DFT results

Crystal, Space group, experiment, Theory, Volume [Å³/atom]
AlB2-type tantalum diboride, P6/mmm, volume 8.90 Å³/atom (diffraction), PBE, 9.2
Sc2GaN3, Immm, -, PET-OMat-S+D3(BJ) (machine-learned potential), 10.7
L10 NiCu, -, -, AM05, 10.8
B32 LiZn, -, volume 15.14 Å³/atom (diffraction), optB86b-vdW, 14.4